C16H18Cl2N4 (P-1): calculated and measured properties

Volume: calculated: r2SCAN+rVV10 9.48 Å³/atom | experiment: 9.95 Å³/atom (110 K, diffraction); 10.34 Å³/atom (295 K, diffraction)